DFT results

MgTiO3 [I4/m] by SevenNet-0 (machine-learned potential) → cell volume per atom 14.2 Å^3/atom [measured: MgTiO3 (R-3): volume = 10.26 Å³/atom (diffraction)]
Pd3C [P6_322] by GGA-PBEsol → cell volume per atom 12.8 Å^3/atom